Compound  Symmetry  System  Method  Remark  Result  lab value
CdZn<sub>2</sub>STe<sub>2</sub>  Imm2, No. 44  -  r2SCAN  -  CBM effective mass 0.12 m_0  -
Au<sub>6</sub>CuAl<sub>2</sub>(001)  Fmmm, No. 69  18.6 Å slab  HSE06  -  WF 4.67 eV  -
SrThCl<sub>6</sub>(10-10)  R-3, No. 148  5.9 Å slab  HSE06  -  computed smallest direct gap 5.881 eV  -
trigonal CsFeMo2O8  P-3  -  r2SCAN+rVV10  not the ground state  maximum local spin moment 4.075 μ_B  -
ordered In<sub>0.5</sub>Al<sub>0.5</sub>As<sub>0.5</sub>Sb<sub>0.5</sub>  Pmn2<sub>1</sub>, No. 31  neutral arsenic on the aluminum site (AsAl), 32-atom supercell, elemental reference states  PBEsol  -  formation energy 1.58 eV  -
lithium niobite (LiNbO<sub>2</sub>)  -  -  SCAN+rVV10  -  computed widest DOS gap near the Fermi level E<sub>F</sub> 1.812 eV; computed E<sub>LUMO</sub> − E<sub>HOMO</sub> 1.812 eV  -
Ti2RuB2  P4/mbm  -  HSE06  doubtful: it includes the strain energy of another functional's geometry  ΔH<sub>f</sub> -1.06 eV/atom  -
Y<sub>2</sub>ScH<sub>3</sub>I<sub>6</sub>  Cm, No. 8  -  HSE06+D3(BJ)  -  hole effective mass (harmonic mean over directions) 1.155 m_0; G<sub>H</sub> 21.63 GPa; E<sub>Hill</sub> 53.23 GPa; maximum zone-centre phonon frequency ω<sub>max</sub> of the modelled cell 1050 cm-1; excess enthalpy over a mechanical mixture of R3m ScHI<sub>2</sub> and R3m YHI<sub>2</sub> 7.226 meV atom⁻¹; Poisson's ratio (Voigt–Reuss–Hill average) 0.230  -
AgAu<sub>5</sub>In<sub>4</sub>Sb<sub>4</sub>  P-1, No. 2  -  SevenNet-l3i5 (machine-learned potential)  -  θ<sub>D</sub>^el 114.2 K  -
Pt<sub>2</sub>PdNi<sub>3</sub>(11-20)  P3m1, No. 156  8.0 Å slab  PBEsol  -  magnetic moment 0.55 μ_B/atom  -
FeSeS(001)  P2<sub>1</sub>3, No. 198  8.3 Å slab  LDA  -  ionization potential 5.06 eV  -
ZnIn<sub>2</sub>S<sub>4</sub>  -  2D sheet  PBEsol  doubtful  ionization potential 4.28 eV  -
ordered Hf<sub>0.75</sub>Zr<sub>0.25</sub>O<sub>2</sub>  C2/m, No. 12  hafnium-site germanium (GeHf) (site 1 of 2), 1 in every 12 substituted  DD-r2SCANH  -  computed widest DOS gap near the Fermi level E<sub>F</sub> 5.757 eV; computed E<sub>LUMO</sub> − E<sub>HOMO</sub> 5.757 eV  -
Ag<sub>2</sub>SnSSe<sub>2</sub>(010)  Cmc2<sub>1</sub>, No. 36  10.9 Å slab  PBEsol  -  ionization potential 5.45 eV  -
MoN  P6<sub>3</sub>/mmc, No. 194  molybdenum-site silver (AgMo) (site 2 of 2), 1 in every 16 substituted  PBEsol  -  substitution energy E<sub>sub</sub> 4.44 eV  -
ZrSeTe  Cm  -  rVV10  -  near-Fermi-level density of states (DOS, window half-width ≈ 0.4 eV) 0.270 states/eV per atom  -
4Hb-TaS2  P63/mmc  -  r2SCAN  -  near-Fermi-level density of states (DOS, window half-width ≈ 0.4 eV) 0.505 states/eV per atom  -
Sr<sub>2</sub>Cu<sub>6</sub>As<sub>5</sub>(101)  I4/mmm, No. 139  8.2 Å slab  r2SCAN+rVV10+SOC  doubtful: the cells may differ in a second way, such as a distortion that only some of them made, so their differences needn't come from the stated change  near-Fermi-level density of states (DOS, window half-width ≈ 0.2 eV) 0.387 states/eV per atom  -
Ba<sub>2</sub>CuGeSi<sub>2</sub>  Fmmm, No. 69  neutral germanium vacancy (VGe), 24-atom supercell, elemental reference states  PBEsol  -  formation energy 2.30 eV  -
Ti<sub>4</sub>V<sub>3</sub>C<sub>3</sub>N<sub>4</sub>  R3m, No. 160  -  PBEsol+DMFT  -  max. long-lived d moment (PM state) 0.607 μ_B; largest instantaneous d-shell magnetic moment 1.852 μ_B  -
Zr<sub>2</sub>ZnIn(100)  I4/mmm, No. 139  8.7 Å slab  BEEF-vdW  doubtful: it includes the strain energy of another functional's geometry  surface formation energy 1.44 J m⁻²  -
BaAu2SnSb  I-4m2  (100) surface, 9.4 Å film  PBEsol  -  near-Fermi-level density of states (DOS, window half-width ≈ 0.2 eV) 0.529 states/eV per atom  -
Ti2Al3  P4/m  (110) surface, 8.9 Å film  HSEsol  -  WF 3.78 eV  -
Ca<sub>4</sub>In<sub>3</sub>  R-3, No. 148  -  BLYP  -  near-Fermi-level density of states (DOS, window half-width ≈ 0.4 eV) 0.553 states/eV per atom  -
Ba<sub>2</sub>Nb<sub>2</sub>O<sub>7</sub>  P2<sub>1</sub>, No. 4  barium-site sodium (NaBa) (12-fold site), 1 in every 8 substituted  r2SCAN  doubtful: the result may have an error that comes from the set-up or the analysis  average bond length at the dopant site (12 nearest neighbors) 2.920 Å  -
Ru<sub>2</sub>CoCuAl<sub>2</sub>(101)  P4/mmm, No. 123  8.3 Å slab  optB86b-vdW  doubtful: it includes the strain energy of another functional's geometry  surface formation energy 2.64 J m⁻²  -
MgPd2Ag  P4/mmm  neutral Ag-on-Mg antisite, 32-atom cell  r2SCAN+rVV10+SOC  -  near-Fermi-level density of states (DOS, window half-width ≈ 0.4 eV) 0.317 states/eV per atom  -
TaRuSi  P2<sub>1</sub>/m, No. 11  -  HISS+SOC  -  computed electronic band gap 0.00 eV  TaRuSi (Ima2): band gap = 0 eV (a metal, no gap)
Cd5HgTe6  P1  -  r2SCAN  -  computed widest DOS gap near the Fermi level E<sub>F</sub> 0.771 eV; computed E<sub>LUMO</sub> − E<sub>HOMO</sub> 0.771 eV  -
ScSbSe<sub>2</sub>Te  P1, No. 1  neutral scandium vacancy (VSc) (next to 3 Se and 3 Te), 40-atom supercell, elemental reference states  rVV10  -  formation energy 4.68 eV  -
ScAu<sub>5</sub>(10-10)  P-62m, No. 189  8.6 Å slab  PBEsol  -  surface formation energy 1.18 J m⁻²  -
YNiSiN(100)  P4/nmm, No. 129  9.0 Å slab  r2SCAN  -  surface formation energy 1.85 J m⁻²  -